Calculated properties

| formula | symmetry | system | experimental value | theory | remark | result |
|---|---|---|---|---|---|---|
| BaLaCu2O6 | P4/mmm | - | - | SevenNet-0 (machine-learned potential) | - | shear modulus (Hill average) 57.28 GPa; Young's modulus (Hill average) 151.3 GPa; elastic constant C11 213.6 GPa; elastic constant C12 109.8 GPa; elastic constant C13 104.4 GPa; elastic constant C33 205.3 GPa |
| ScIn2GaO6 | R3 | - | - | HSE06 hybrid DFT | - | calculated smallest direct gap 4.231 eV |
| CdSnO3 | C2/m | +2.4% uniaxial strain along [010] | - | r2SCAN meta-GGA | - | longest distance from Sn to its first shell of neighbours 2.286 Å; mean transverse strain -0.777 % |
| SnSiO3 | P2/c | - | - | r2SCAN+rVV10 | - | hole mass (harmonic mean over directions) 1.127 m_e |
| Mo3SnSe8 | - | two-dimensional (2D) nanosheet | - | PBE+D3(BJ) | - | mean distance to the nearest neighbour 2.581 Å; height between the outermost atoms 10.33 Å; lattice constant a 3.336 Å; lattice constant b 5.931 Å; mean distance from the Se site to its first shell of neighbours 2.725 Å |
| Ta3TiSi8 | C222 | +1.2% uniaxial strain along [010] | - | WC | - | density of states within about 0.4 eV of the Fermi level 0.315 states/eV per atom; energy relative to the unstrained cell 1.923 meV/atom; uniaxial stress, positive in tension 3.736 GPa |
| In3AlSb4 | P3m1 | - | - | DFT (PBEsol) | - | bulk modulus 41 GPa |
| Hf3Cu4Ge2 | P-62m | [11-20] axis strained by +3.6%, remaining dimensions unchanged | - | r2SCAN meta-GGA | - | density of states within about 0.2 eV of the Fermi level 0.336 states/eV per atom; energy relative to the unstrained cell 13.53 meV/atom; uniaxial stress, positive in tension 7.713 GPa |
| rhombohedral perovskite potassium niobium oxide | - | (0001) in-plane biaxial strain of +1.6% | unstrained KNbO3 (R3m): highest zone-centre phonon 600 cm⁻¹ (A1(TO) frequency) | DFT (PBE) | without LO-TO splitting | highest zone-center phonon 586 cm⁻¹ |
| RuCo2Cu | Cm | (100) in-plane biaxial strain of +3% | - | DFT (PBE) | - | mean Fermi velocity 2.255 10⁵ m/s; spin polarisation near the Fermi level -36.17 %; largest spin moment on one atom 1.831 μB; energy relative to the unstrained cell 25.20 meV/atom |
| cadmium metaarsenate | P-31m | (0001) in-plane biaxial strain of -0.75% | - | LAK | - | calculated band gap 3.20 eV |
| Ga3N2P | P3m1 | - | - | r2SCAN meta-GGA | - | density of states within about 0.4 eV of the Fermi level 0.040 states/eV per atom |
| HfNbNi2 | P4/mmm | P = 9 GPa | - | DFT (PBEsol) | - | change in volume -4.294 % |
| Al2NP | P3m1 | - | - | DFT (PBEsol) | - | elastic constant C44 49.00 GPa; Poisson's ratio (Hill average) 0.294; Vickers hardness (empirical estimate) 8.449 GPa; longitudinal speed of sound in a polycrystal 8.345 km/s; transverse speed of sound in a polycrystal 4.509 km/s; elastic Debye temperature 608.5 K |
| PbSiCSn | R3m | - | - | rev-vdW-DF2 | - | volume 20.0 Å³ per atom |
| TiPt7Si5Ge3 | Pm | uniaxial strain ε = +0.75% along [100] | - | DFT (PBEsol) | - | longest distance from Pt to its first shell of neighbours 3.082 Å; mean transverse strain -0.273 % |
| HCrO2 | Cmcm | - | HCrO2 (Pmn21): volume 7.82 Å³/atom (diffraction) | DFT-LDA | - | volume 8.1 Å³ per atom |
| Ti2NbN3 | C2/m | -3% biaxial strain in the (001) plane, other dimensions held | - | DFT (PBE) | - | density of states within about 0.4 eV of the Fermi level 0.404 states/eV per atom |
| Ni3Cu3Si2 | R-3m | - | - | PET-OMat-S (machine-learned potential) | - | formation energy -0.21 eV per atom |
| Mo4Te3S5 | Cm | -1.5% biaxial strain in the (100) plane | - | PBE+D3(BJ) | - | lattice constant a 26.49 Å; lattice constant b 3.225 Å; lattice constant c 5.526 Å; density 6.609 g/cm³; mean distance to the nearest neighbour 2.465 Å; shortest distance from Mo to its first shell of neighbours 2.375 Å |
| Li2CuF4 | P21/c | - | - | r2SCAN meta-GGA | - | mean distance from the Li site to its 7 nearest neighbours 2.163 Å |
| CdZnSe2 | P3m1 | uniaxial strain ε = +0.5% along [0001] | - | PBE+D3(BJ) | - | hole mass (harmonic mean over directions) 0.203 m_e; energy relative to the unstrained cell 0.173 meV/atom; uniaxial stress, positive in tension 0.434 GPa |
| SiGe | R3m | (0001) in-plane biaxial strain of +1.6% | - | GFN1-xTB (tight binding) | - | volume 23.6 Å³ per atom |
| ScTaO4 | I-4m2 | +3% uniaxial strain along [100], other dimensions held | - | AM05 | - | calculated smallest direct gap 2.845 eV |